Simulation summary

Calculations on FeB-type ZrGe with AM05 (remark: doubtful: it includes the strain energy of another functional's geometry) yield a formation energy of -0.90 eV per atom.
With MACE-MPA-0+D3(BJ) (machine-learned potential), we obtain for a sheet of In3Ga3Se5Te [Cm] (1 layer) a formation energy of -0.44 eV per atom.
Experimentally, In2O3 (bixbyite, Ia-3) has an optical gap of 3.71 eV. Calculations on corundum-type In2O3 [R-3c] with GGA-PBE yield a computed smallest direct gap of 1.286 eV.
With GGA-PBEsol, we obtain for neutral interstitial carbon in fluorite-type Al2Cu (24-atom cell) a density of states within about 0.4 eV of the Fermi level of 0.295 states/eV per atom.
With GGA-PBE, we obtain for the (0001) facet of LiAg2 [P-3m1, #164] (20.4 Å film) a mean distance to the nearest neighbour of 2.762 Å, a distance between the film's outermost nuclei of 18.04 Å and a shortest distance between two atoms of 2.742 Å.
Calculations on a substitutional arsenic impurity at the tellurium site in WZrS2Te2 [P-6m2, #187] (1 in 8) with rev-vdW-DF2 (remark: doubtful: it includes the strain energy of another functional's geometry) yield a substitution energy of 0.56 eV.
When bulk BN (cubic, F-43m) is measured, the band gap is 6.4 eV. Calculations on the (110) facet of c-BN (3.8 Å film) with PBE0@PBE yield a computed band gap of 2.64 eV.
With r²SCAN, we obtain for MgAg5Cd4 [P4/mmm] a formation energy of -0.09 eV per atom.
Calculations on an atomically thin sheet of PdTiMoS6 [Cm, #8] (3 layers) with PBE+D3(BJ) yield a cleavage energy of 0.62 J/m².
With GGA-PBEsol, we obtain for Sn substituting for As (next to 4 Ga) in Ga2AlPAs2 [P3m1] (1 in 8) (remark: doubtful: it includes the strain energy of another functional's geometry) a substitution energy of 1.56 eV.
With RPBE, we obtain for GaInN2 [P3m1, #156] a volume of 14.1 Å³ per atom.
With GGA-PBEsol, we obtain for the (110) facet of ScTaO4 [I41md, #109] (7.1 Å film) an ionization potential of 7.67 eV.
With r²SCAN, we obtain for a substitutional carbon impurity at the nitrogen site (site 3 of 6) in GaAlN2 [P1, #1] (1 in 12) a lattice constant a of 3.170 Å, a lattice constant b of 5.126 Å, a lattice constant c of 8.339 Å, a mean distance from the doped site to its 4 nearest neighbours of 1.972 Å and a change in volume per atom of 1.460 %.
Calculations on the (010) facet of SnGeTe2 [Cm, #8] (4.3 Å film) with HSE03 yield an ionization potential of 4.56 eV.
Calculations on Mg2PCl [P-6m2, #187] with r²SCAN yield a computed widest gap near the Fermi level of 1.691 eV and a computed gap between filled and empty levels of 1.691 eV.
With PBE+D3(BJ), we obtain for neutral antisite tellurium on the indium sublattice in InGa3Te4 [P3m1, #156] (32-atom cell) a mean outward shift of the defect site's first shell of neighbours of 0.242 Å and a largest shift of a host atom of 1.167 Å.
Experiment gives WS2 (R3m) an electron affinity of 3.62 eV (film, 1 layer, inverse photoemission with UPS). With HSE06@PBE, we obtain for a sheet of 2H-WS2 [P63/mmc] (5 layers) an electron affinity of 3.70 eV.
With r²SCAN, we obtain for the (001) facet of HfPdSi [Pnma, #62] (15.0 Å film) a work function of 3.81 eV.
With GGA-PBEsol, we obtain for the (100) facet of Sc5AlN6 [C2/m, #12] (13.2 Å film) (remark: doubtful: the gap is so narrow that the bands may be crossed or inverted) a computed band gap of 0.04 eV.
With GGA-PBE, we obtain for the (001) facet of FePtSi2 [P21, #4] (4.7 Å film) (remark: doubtful: the gap is so narrow that the bands may be crossed or inverted) a computed band gap of 0.04 eV.
Calculations on the (0001) facet of Mn3Ga [P63/mmc, #194] (4.0 Å film) with LDA yield a surface energy of 2.09 J/m².
Calculations on RhCo [R-3m, #166] with GGA-PBE yield a lattice constant a of 2.644 Å, a lattice constant c of 12.74 Å, a density of 10.45 g/cm³, a mean distance to the nearest neighbour of 2.615 Å and a shortest distance between two atoms of 2.615 Å.
Calculations on neutral interstitial hydrogen in fct PtFe (32-atom cell) with GGA-PBEsol (remark: not the ground state) yield a density of states within about 0.4 eV of the Fermi level of 1.165 states/eV per atom and a net spin moment of the cell of 0.007 μB.
Calculations on Ti2MnCo [P4/mmm, #123] with GGA-PBE yield a net magnetic moment of 0.04 μB per atom.